Relaxed structures from a DFT study of Sb on Mo's site in MoS2 (P63/mmc)

They can include metastable forms and reference structures, such as a clean host or a free molecule. Learned potentials proposed many of the starting structures, and made any amorphous part.

A periodic cell (Mo17S36Sb, charge -2, net moment 1 μB), relaxed in HSE06:
54
Lattice="9.5196 0 0 4.7598 8.2442 0 0 0 12.4361" pbc="T T T"
S 1.715 0.833 1.517
S 7.81 0.843 1.509
S 4.773 0.911 1.523
S 9.514 3.825 1.517
S 11.104 6.434 1.531
S 3.165 3.663 1.579
S 6.354 3.676 1.58
S 4.771 6.411 1.581
S 7.958 6.432 1.556
Mo 3.253 1.811 3.098
Mo 6.271 1.827 3.097
Sb 9.529 1.844 3.097
Mo 4.754 4.576 3.098
Mo 7.919 4.649 3.098
Mo 11.124 4.66 3.098
Mo 6.394 7.28 3.099
Mo 9.534 7.342 3.098
Mo 12.653 7.267 3.099
S 3.165 3.663 4.617
S 6.355 3.676 4.615
S 4.771 6.41 4.617
S 7.959 6.431 4.64
S 1.717 0.832 4.679
S 7.811 0.842 4.686
S 4.774 0.91 4.672
S 9.514 3.821 4.678
S 11.104 6.432 4.666
S 3.188 1.84 7.786
S 6.361 1.84 7.785
S 9.533 1.842 7.785
S 4.773 4.59 7.783
S 7.946 4.588 7.786
S 11.12 4.589 7.785
S 6.358 7.336 7.786
S 9.533 7.338 7.787
S 12.708 7.339 7.784
Mo 1.604 0.928 9.321
Mo 4.778 0.929 9.323
Mo 7.951 0.928 9.322
Mo 3.191 3.676 9.322
Mo 6.362 3.675 9.321
Mo 9.537 3.676 9.323
Mo 4.776 6.423 9.322
Mo 7.949 6.424 9.322
Mo 11.125 6.425 9.321
S 3.186 1.84 10.859
S 6.363 1.84 10.86
S 9.534 1.84 10.859
S 4.774 4.588 10.86
S 7.944 4.588 10.857
S 11.121 4.589 10.857
S 6.359 7.337 10.857
S 9.535 7.336 10.858
S 12.707 7.338 10.858

A periodic cell (Mo17S36Sb, charge -3), relaxed in HSE06:
54
Lattice="9.5196 0 0 4.7598 8.2442 0 0 0 12.4361" pbc="T T T"
S 1.743 0.836 1.507
S 7.769 0.82 1.46
S 4.779 0.915 1.535
S 9.531 3.838 1.514
S 11.113 6.438 1.545
S 3.172 3.666 1.588
S 6.368 3.677 1.591
S 4.78 6.423 1.595
S 7.965 6.434 1.571
Mo 3.258 1.813 3.109
Mo 6.282 1.826 3.106
Sb 9.486 1.806 3.11
Mo 4.765 4.581 3.108
Mo 7.939 4.646 3.107
Mo 11.128 4.66 3.107
Mo 6.404 7.296 3.109
Mo 9.541 7.346 3.108
Mo 12.66 7.278 3.11
S 3.173 3.665 4.628
S 6.369 3.676 4.621
S 4.78 6.421 4.625
S 7.965 6.432 4.645
S 1.745 0.835 4.709
S 4.784 0.913 4.68
S 9.53 3.837 4.702
S 11.113 6.433 4.672
S 7.77 0.82 4.756
S 3.187 1.839 7.792
S 6.361 1.839 7.788
S 9.529 1.843 7.784
S 4.775 4.593 7.785
S 7.949 4.589 7.793
S 11.12 4.588 7.791
S 6.357 7.334 7.791
S 9.534 7.341 7.793
S 12.711 7.343 7.787
Mo 1.595 0.929 9.324
Mo 4.78 0.934 9.333
Mo 7.952 0.927 9.327
Mo 3.191 3.674 9.326
Mo 6.365 3.671 9.321
Mo 9.537 3.668 9.33
Mo 4.774 6.429 9.332
Mo 7.952 6.427 9.326
Mo 11.132 6.426 9.322
S 3.184 1.84 10.864
S 6.368 1.841 10.866
S 9.533 1.836 10.87
S 4.779 4.588 10.867
S 7.943 4.588 10.86
S 11.121 4.59 10.86
S 6.36 7.338 10.861
S 9.537 7.336 10.862
S 12.707 7.338 10.865

A periodic cell (Mo17S36Sb, charge -1, net moment 2 μB), relaxed in HSE06:
54
Lattice="9.5196 0 0 4.7598 8.2442 0 0 0 12.4361" pbc="T T T"
S 1.729 0.818 1.52
S 7.801 0.836 1.522
S 4.764 0.914 1.544
S 9.509 3.831 1.524
S 7.977 6.435 1.543
S 11.101 6.42 1.545
S 3.189 3.675 1.583
S 6.366 3.672 1.587
S 4.775 6.432 1.591
Mo 3.247 1.836 3.108
Mo 6.271 1.827 3.108
Sb 9.563 1.859 3.11
Mo 4.776 4.591 3.108
Mo 11.143 4.642 3.108
Mo 7.922 4.672 3.108
Mo 6.432 7.27 3.108
Mo 9.532 7.336 3.108
Mo 12.641 7.266 3.108
S 3.189 3.675 4.633
S 6.366 3.671 4.629
S 4.775 6.432 4.626
S 1.73 0.817 4.697
S 7.801 0.835 4.696
S 4.765 0.913 4.672
S 9.509 3.831 4.694
S 7.977 6.434 4.674
S 11.101 6.418 4.671
S 3.187 1.84 7.793
S 6.36 1.84 7.792
S 9.532 1.84 7.791
S 4.773 4.588 7.791
S 7.945 4.588 7.793
S 11.119 4.588 7.792
S 6.358 7.335 7.793
S 9.533 7.338 7.793
S 12.706 7.337 7.791
Mo 1.603 0.927 9.326
Mo 4.777 0.928 9.327
Mo 7.95 0.927 9.326
Mo 3.19 3.675 9.326
Mo 6.362 3.675 9.326
Mo 9.536 3.675 9.327
Mo 4.776 6.423 9.327
Mo 7.949 6.423 9.326
Mo 11.124 6.423 9.326
S 3.186 1.84 10.861
S 6.361 1.84 10.862
S 9.533 1.839 10.862
S 4.773 4.588 10.862
S 7.944 4.587 10.86
S 11.12 4.588 10.86
S 6.359 7.336 10.86
S 9.534 7.335 10.86
S 12.706 7.336 10.861

A periodic cell (Mo17S36Sb, charge -1), relaxed in HSE06 with forces of up to 0.15 eV/Å left:
54
Lattice="9.5196 0 0 4.7598 8.2442 0 0 0 12.4361" pbc="T T T"
S 4.777 0.913 1.53
S 11.109 6.432 1.536
S 1.688 0.838 1.56
S 7.868 0.874 1.58
S 3.173 3.666 1.589
S 6.354 3.68 1.587
S 9.507 3.797 1.557
S 4.776 6.406 1.587
S 7.968 6.434 1.558
Mo 3.259 1.812 3.108
Mo 6.274 1.828 3.108
Sb 9.574 1.872 3.109
Mo 4.763 4.579 3.108
Mo 7.915 4.658 3.108
Mo 11.13 4.662 3.108
Mo 6.402 7.269 3.108
Mo 9.539 7.342 3.108
Mo 12.657 7.267 3.108
S 7.869 0.873 4.637
S 3.173 3.666 4.628
S 6.354 3.68 4.629
S 4.776 6.405 4.631
S 1.69 0.837 4.657
S 4.777 0.912 4.687
S 9.508 3.796 4.66
S 7.968 6.434 4.658
S 11.11 6.432 4.681
S 3.186 1.839 7.791
S 6.36 1.839 7.791
S 9.533 1.84 7.791
S 4.772 4.587 7.79
S 7.946 4.587 7.792
S 11.119 4.587 7.791
S 6.359 7.335 7.792
S 9.533 7.337 7.793
S 12.706 7.337 7.791
Mo 1.603 0.926 9.326
Mo 4.776 0.927 9.327
Mo 7.95 0.927 9.326
Mo 3.189 3.675 9.326
Mo 6.362 3.675 9.326
Mo 9.536 3.675 9.327
Mo 4.776 6.422 9.326
Mo 7.949 6.423 9.326
Mo 11.123 6.423 9.326
S 3.185 1.839 10.862
S 6.361 1.839 10.862
S 9.533 1.84 10.861
S 4.772 4.587 10.862
S 7.945 4.588 10.861
S 11.119 4.588 10.861
S 6.359 7.336 10.861
S 9.534 7.336 10.86
S 12.706 7.337 10.861

A periodic cell (Mo17S36Sb, net moment 1 μB), relaxed in DD-RSH-CAM with forces of up to 0.11 eV/Å left:
54
Lattice="9.5196 0 0 4.7598 8.2442 0 0 0 12.4361" pbc="T T T"
S 1.68 0.814 1.545
S 4.747 0.907 1.536
S 9.479 3.802 1.545
S 7.96 6.43 1.534
S 11.084 6.413 1.537
S 7.838 0.86 1.573
S 3.168 3.666 1.58
S 6.344 3.666 1.582
S 4.755 6.417 1.584
Mo 3.234 1.826 3.107
Mo 6.25 1.817 3.107
Sb 9.589 1.882 3.11
Mo 4.758 4.583 3.106
Mo 11.127 4.641 3.107
Mo 7.896 4.675 3.107
Mo 6.412 7.251 3.107
Mo 9.516 7.33 3.107
Mo 12.623 7.256 3.107
S 7.837 0.858 4.643
S 3.169 3.666 4.633
S 6.344 3.665 4.631
S 4.756 6.417 4.63
S 1.683 0.811 4.671
S 4.748 0.906 4.677
S 9.479 3.803 4.671
S 7.96 6.43 4.679
S 11.084 6.413 4.676
S 3.173 1.832 7.788
S 6.347 1.832 7.788
S 9.52 1.832 7.787
S 4.759 4.58 7.788
S 7.933 4.58 7.789
S 11.106 4.58 7.788
S 6.346 7.328 7.79
S 9.521 7.33 7.79
S 12.693 7.33 7.787
Mo 1.589 0.919 9.323
Mo 4.763 0.92 9.323
Mo 7.936 0.919 9.323
Mo 3.175 3.667 9.323
Mo 6.348 3.667 9.323
Mo 9.522 3.667 9.323
Mo 4.761 6.415 9.323
Mo 7.936 6.415 9.323
Mo 11.11 6.415 9.323
S 3.173 1.833 10.859
S 6.347 1.832 10.859
S 9.52 1.833 10.859
S 4.759 4.58 10.859
S 7.932 4.58 10.856
S 11.106 4.581 10.858
S 6.345 7.329 10.857
S 9.521 7.33 10.856
S 12.693 7.33 10.858

A periodic cell (Mo17S36Sb, charge -2, net moment 1 μB), relaxed in DD-RSH-CAM:
54
Lattice="9.5196 0 0 4.7598 8.2442 0 0 0 12.4361" pbc="T T T"
S 1.713 0.834 1.511
S 7.813 0.845 1.503
S 4.773 0.911 1.519
S 9.514 3.825 1.51
S 11.104 6.434 1.527
S 3.163 3.661 1.575
S 6.354 3.674 1.576
S 4.77 6.412 1.579
S 7.957 6.431 1.553
Mo 3.254 1.808 3.097
Mo 6.273 1.823 3.096
Sb 9.531 1.848 3.095
Mo 4.755 4.576 3.098
Mo 7.925 4.648 3.096
Mo 11.121 4.662 3.097
Mo 6.397 7.286 3.098
Mo 9.535 7.343 3.097
Mo 12.651 7.272 3.098
S 3.163 3.661 4.62
S 6.355 3.674 4.617
S 4.769 6.411 4.619
S 7.957 6.429 4.641
S 1.715 0.834 4.683
S 7.814 0.844 4.689
S 4.775 0.91 4.675
S 9.514 3.82 4.683
S 11.105 6.432 4.667
S 3.188 1.841 7.786
S 6.361 1.84 7.785
S 9.533 1.843 7.784
S 4.774 4.59 7.781
S 7.946 4.588 7.787
S 11.12 4.588 7.786
S 6.358 7.335 7.786
S 9.534 7.339 7.786
S 12.708 7.339 7.784
Mo 1.603 0.927 9.321
Mo 4.777 0.928 9.324
Mo 7.95 0.927 9.322
Mo 3.191 3.675 9.322
Mo 6.361 3.674 9.321
Mo 9.536 3.676 9.324
Mo 4.775 6.421 9.324
Mo 7.949 6.424 9.323
Mo 11.124 6.424 9.322
S 3.187 1.841 10.861
S 6.363 1.841 10.862
S 9.535 1.84 10.861
S 4.775 4.588 10.864
S 7.944 4.588 10.858
S 11.122 4.59 10.859
S 6.359 7.337 10.859
S 9.535 7.337 10.86
S 12.708 7.338 10.86

A periodic cell (Mo17S36Sb, charge -3), relaxed in DD-RSH-CAM:
54
Lattice="9.5196 0 0 4.7598 8.2442 0 0 0 12.4361" pbc="T T T"
S 1.743 0.836 1.51
S 7.77 0.821 1.462
S 4.78 0.915 1.534
S 9.531 3.838 1.516
S 11.113 6.44 1.544
S 3.171 3.666 1.589
S 6.368 3.677 1.593
S 4.78 6.423 1.596
S 7.965 6.434 1.57
Mo 3.261 1.811 3.109
Mo 6.281 1.825 3.105
Sb 9.486 1.806 3.11
Mo 4.763 4.58 3.108
Mo 7.94 4.648 3.106
Mo 11.128 4.662 3.107
Mo 6.405 7.296 3.109
Mo 9.541 7.346 3.108
Mo 12.658 7.277 3.111
S 3.172 3.665 4.627
S 6.37 3.676 4.62
S 4.78 6.421 4.623
S 7.966 6.433 4.646
S 1.745 0.835 4.707
S 4.785 0.913 4.681
S 9.53 3.837 4.7
S 11.112 6.434 4.673
S 7.771 0.82 4.754
S 3.187 1.838 7.793
S 6.361 1.839 7.789
S 9.528 1.842 7.784
S 4.774 4.594 7.787
S 7.949 4.589 7.795
S 11.12 4.588 7.792
S 6.357 7.334 7.792
S 9.535 7.341 7.794
S 12.711 7.343 7.788
Mo 1.593 0.93 9.324
Mo 4.78 0.935 9.334
Mo 7.952 0.926 9.327
Mo 3.19 3.673 9.326
Mo 6.365 3.67 9.32
Mo 9.538 3.666 9.33
Mo 4.773 6.431 9.333
Mo 7.954 6.428 9.326
Mo 11.133 6.427 9.321
S 3.183 1.84 10.864
S 6.368 1.841 10.866
S 9.532 1.835 10.87
S 4.779 4.587 10.866
S 7.943 4.588 10.859
S 11.12 4.59 10.859
S 6.361 7.338 10.859
S 9.538 7.336 10.861
S 12.707 7.338 10.865

A periodic cell (Mo17S36Sb, charge -1, net moment 2 μB), relaxed in DD-RSH-CAM:
54
Lattice="9.5196 0 0 4.7598 8.2442 0 0 0 12.4361" pbc="T T T"
S 1.73 0.818 1.518
S 7.8 0.835 1.519
S 4.765 0.914 1.544
S 9.509 3.834 1.522
S 7.977 6.436 1.543
S 11.101 6.42 1.545
S 3.188 3.675 1.584
S 6.366 3.671 1.587
S 4.774 6.432 1.591
Mo 3.247 1.834 3.108
Mo 6.272 1.826 3.108
Sb 9.562 1.859 3.11
Mo 4.775 4.59 3.108
Mo 11.141 4.643 3.108
Mo 7.923 4.673 3.108
Mo 6.431 7.271 3.108
Mo 9.533 7.337 3.108
Mo 12.642 7.266 3.108
S 3.188 3.674 4.632
S 6.367 3.671 4.628
S 4.775 6.431 4.626
S 1.732 0.816 4.699
S 7.8 0.834 4.698
S 4.766 0.913 4.672
S 9.509 3.833 4.697
S 7.978 6.435 4.673
S 11.102 6.419 4.671
S 3.186 1.84 7.793
S 6.36 1.839 7.792
S 9.532 1.84 7.791
S 4.773 4.588 7.791
S 7.945 4.588 7.793
S 11.119 4.587 7.792
S 6.357 7.335 7.793
S 9.533 7.338 7.793
S 12.706 7.337 7.791
Mo 1.603 0.927 9.326
Mo 4.777 0.928 9.327
Mo 7.95 0.928 9.326
Mo 3.19 3.675 9.326
Mo 6.362 3.675 9.326
Mo 9.536 3.675 9.327
Mo 4.776 6.423 9.327
Mo 7.949 6.423 9.326
Mo 11.124 6.424 9.326
S 3.186 1.84 10.861
S 6.361 1.839 10.862
S 9.533 1.839 10.861
S 4.773 4.587 10.862
S 7.944 4.587 10.859
S 11.12 4.588 10.86
S 6.358 7.335 10.86
S 9.534 7.335 10.86
S 12.706 7.336 10.861

A periodic cell (Mo17S36Sb, charge -1), relaxed in DD-RSH-CAM with forces of up to 0.15 eV/Å left:
54
Lattice="9.5196 0 0 4.7598 8.2442 0 0 0 12.4361" pbc="T T T"
S 4.778 0.913 1.529
S 11.11 6.434 1.536
S 1.692 0.837 1.558
S 7.864 0.872 1.577
S 3.172 3.665 1.59
S 6.354 3.68 1.587
S 9.508 3.801 1.554
S 4.776 6.406 1.588
S 7.968 6.434 1.559
Mo 3.26 1.81 3.108
Mo 6.274 1.827 3.108
Sb 9.573 1.87 3.109
Mo 4.762 4.578 3.108
Mo 7.916 4.658 3.108
Mo 11.128 4.663 3.108
Mo 6.403 7.27 3.108
Mo 9.539 7.342 3.108
Mo 12.656 7.267 3.108
S 7.865 0.871 4.64
S 3.172 3.666 4.627
S 6.354 3.68 4.628
S 4.776 6.405 4.63
S 1.693 0.835 4.66
S 4.778 0.912 4.687
S 9.508 3.8 4.662
S 7.968 6.434 4.657
S 11.11 6.433 4.681
S 3.186 1.839 7.792
S 6.36 1.839 7.792
S 9.532 1.84 7.792
S 4.772 4.587 7.791
S 7.946 4.587 7.792
S 11.119 4.587 7.792
S 6.358 7.335 7.793
S 9.533 7.337 7.793
S 12.706 7.337 7.791
Mo 1.603 0.926 9.326
Mo 4.776 0.927 9.327
Mo 7.95 0.927 9.326
Mo 3.189 3.675 9.326
Mo 6.362 3.675 9.326
Mo 9.536 3.676 9.327
Mo 4.776 6.422 9.326
Mo 7.949 6.423 9.326
Mo 11.123 6.423 9.326
S 3.185 1.839 10.862
S 6.36 1.839 10.862
S 9.533 1.839 10.861
S 4.772 4.587 10.862
S 7.945 4.588 10.86
S 11.119 4.588 10.861
S 6.359 7.336 10.861
S 9.534 7.336 10.86
S 12.706 7.337 10.861

A periodic cell (Mo17S36Sb, charge +1), relaxed in HSE06:
54
Lattice="9.5196 0 0 4.7598 8.2442 0 0 0 12.4361" pbc="T T T"
S 1.695 0.802 1.546
S 4.745 0.91 1.538
S 9.483 3.817 1.55
S 7.977 6.434 1.513
S 11.082 6.409 1.529
S 7.82 0.843 1.559
S 3.193 3.678 1.575
S 6.356 3.662 1.575
S 4.76 6.434 1.575
Mo 3.239 1.846 3.105
Mo 6.245 1.822 3.107
Sb 9.575 1.867 3.105
Mo 4.779 4.6 3.105
Mo 11.146 4.641 3.105
Mo 7.896 4.697 3.105
Mo 6.438 7.232 3.104
Mo 12.617 7.24 3.103
Mo 9.52 7.329 3.105
S 3.193 3.678 4.635
S 6.356 3.661 4.636
S 4.761 6.434 4.633
S 1.696 0.8 4.663
S 7.82 0.842 4.651
S 4.745 0.908 4.672
S 9.484 3.815 4.661
S 7.977 6.434 4.697
S 11.083 6.408 4.679
S 3.173 1.832 7.792
S 6.346 1.831 7.791
S 9.519 1.831 7.791
S 4.76 4.579 7.791
S 7.933 4.579 7.792
S 11.106 4.579 7.791
S 6.346 7.328 7.793
S 9.521 7.33 7.794
S 12.692 7.329 7.791
Mo 1.59 0.92 9.325
Mo 4.763 0.921 9.325
Mo 7.936 0.92 9.324
Mo 3.177 3.668 9.324
Mo 6.35 3.668 9.324
Mo 9.523 3.668 9.324
Mo 4.763 6.416 9.324
Mo 7.937 6.416 9.324
Mo 11.111 6.416 9.324
S 3.172 1.833 10.858
S 6.346 1.832 10.858
S 9.519 1.832 10.858
S 4.759 4.58 10.857
S 7.932 4.58 10.856
S 11.106 4.58 10.857
S 6.346 7.328 10.857
S 9.521 7.329 10.855
S 12.692 7.329 10.858

A periodic cell (Mo17S36Sb, charge +1), relaxed in DD-RSH-CAM:
54
Lattice="9.5196 0 0 4.7598 8.2442 0 0 0 12.4361" pbc="T T T"
S 1.686 0.817 1.546
S 4.746 0.91 1.535
S 9.489 3.804 1.546
S 7.974 6.436 1.514
S 11.084 6.409 1.53
S 7.824 0.848 1.558
S 3.191 3.677 1.578
S 6.358 3.661 1.579
S 4.761 6.43 1.579
Mo 3.244 1.839 3.105
Mo 6.247 1.812 3.106
Sb 9.578 1.87 3.105
Mo 4.771 4.591 3.105
Mo 11.145 4.643 3.105
Mo 7.903 4.697 3.105
Mo 6.432 7.241 3.104
Mo 9.519 7.33 3.105
Mo 12.616 7.25 3.104
S 3.191 3.676 4.632
S 6.358 3.66 4.631
S 4.761 6.43 4.631
S 1.687 0.815 4.664
S 7.825 0.847 4.653
S 4.746 0.908 4.676
S 9.489 3.803 4.664
S 7.974 6.435 4.696
S 11.085 6.408 4.679
S 3.173 1.832 7.791
S 6.346 1.831 7.791
S 9.519 1.832 7.79
S 4.759 4.58 7.791
S 7.932 4.579 7.792
S 11.106 4.579 7.791
S 6.345 7.328 7.793
S 9.52 7.33 7.793
S 12.692 7.328 7.791
Mo 1.59 0.92 9.325
Mo 4.763 0.921 9.325
Mo 7.936 0.92 9.324
Mo 3.177 3.668 9.324
Mo 6.349 3.667 9.324
Mo 9.523 3.667 9.324
Mo 4.763 6.415 9.324
Mo 7.937 6.416 9.324
Mo 11.11 6.415 9.324
S 3.172 1.833 10.858
S 6.346 1.831 10.858
S 9.519 1.832 10.858
S 4.759 4.58 10.857
S 7.932 4.579 10.855
S 11.106 4.58 10.857
S 6.345 7.328 10.856
S 9.521 7.329 10.856
S 12.692 7.328 10.857
